Q: What does DFT (LDA) give for LaYS3 (P3m1)?
A: The ΘD (elastic) is 247.4 K.

Q: What does PET-OMat-S (machine-learned potential) give for trigonal ordered CdSe0.5Te0.5 (P3m1, trigonal)?
A: The volume per atom is 33 Å3/atom.

Task: estimate the SevenNet-l3i5 (machine-learned potential) result for rhombohedral BiFeO3 (R3c, rhombohedral) (at 7.5 GPa).
Answer: volume per atom 12 Å3/atom
Experimentally, BiFeO3 (R3c) at ambient pressure has a volume of 12.46 Å³/atom (298 K, diffraction).

Task: estimate the r2SCAN+D3(BJ) result for bcc Ag.
Answer: volume per atom 17 Å3/atom
Experiment gives Ag (Fm-3m) a volume of 17.05 Å³/atom (293 K, diffraction).

Task: estimate the DFT-PBEsol result for rhombohedral MgCdHfGeO6 (R3, rhombohedral).
Answer: volume per atom 11 Å3/atom

Q: What does DFT-HSE06 give for tetragonal CdI2 (P4_2/nmc, tetragonal) (on the lattice of HgI2)?
A: The calculated band-gap energy is 3.1 eV.
Measurements on CdI2 (P63mc) find a band gap of 3.2 eV (an indirect gap, at an unstated temperature, by optical absorption, on a single crystal).

Q: What does PBE+D3(BJ) give for WVS4 (P-3m1) (+2% biaxial strain in the (0001) plane, other dimensions held)?
A: The density of states within about 0.4 eV of the Fermi energy is 0.267 states/eV per atom, the spin polarization P close to the Fermi level is -23.82 %, the largest atomic spin magnetic moment is 0.758 μB, the strain energy per atom is 10.59 meV atom⁻¹ and the average in-plane normal stress (+ tensile, − compressive) is 5.045 GPa.

Task: estimate the GW (G0W0 from PBE) result for trigonal ordered Mg0.5Zn0.5O (P3m1, trigonal).
Answer: calculated minimum direct energy gap 3.056 eV
As measured, Mg0.5Zn0.5O (alloy, P63mc) has a band gap of 4.5 eV (film).

Q: What does DFT-r2SCAN give for a sheet of VCrCl6 (-0.5% uniaxial strain in its plane, at right angles to a shortest lattice vector) (remark: doubtful: the cells may differ in a second way, such as a distortion that only some of them made, so their differences needn't come from the stated change)?
A: The calculated band-gap energy is 0.8 eV.

Task: estimate the DFT-PBE result for monoclinic GeSiN2O (P2_1, monoclinic) (-2% biaxial strain in the (100) plane).
Answer: strain energy per atom 7.769 meV atom⁻¹ and average in-plane normal stress (+ tensile, − compressive) -4.527 GPa

Q: What does PET-OMAD-S (machine-learned potential) give for orthorhombic ordered Hf0.5Ti0.5S2 (Cmmm, orthorhombic) (+1.5% biaxial strain in the (001) plane)?
A: The volume per atom is 21 Å3/atom.

Task: estimate the PET-MAD-S 1.6 (machine-learned potential) result for orthorhombic Hg2Zn3SeTe4 (Imm2, orthorhombic).
Answer: volume per atom 30 Å3/atom

Task: estimate the PET-OMat-S (machine-learned potential) result for monoclinic Pb4SSe2Te (Pm, monoclinic) (remark: doubtful: it relaxed to a cell whose proportions differ from the given one's by over 8%).
Answer: volume per atom 37 Å3/atom

Q: What does DFT-r2SCAN give for zincblende HgSe (remark: without LO-TO splitting)?
A: The top zone-centre optical mode is 115 cm^-1.
When HgSe (F-43m) is measured, the highest zone-centre phonon is 133 cm⁻¹ (90 K, Raman scattering).

Task: estimate the PET-OMat-S (machine-learned potential) result for Mn2CoCuSb2 (R3m).
Answer: elastic stiffness constant C44 46.55 GPa, VRH Poisson's ratio 0.288, speed of sound (longitudinal, polycrystalline) 4.554 km s⁻¹, speed of sound (shear waves, polycrystal) 2.483 km s⁻¹ and ΘD (elastic) 316.8 K

Q: What does MACE-MPA-0 (machine-learned potential) give for tetragonal HfSi2Ge3 (I-4m2, tetragonal) (remark: doubtful: it relaxed to a cell whose proportions differ from the given one's by over 8%)?
A: The volume per atom is 24 Å3/atom.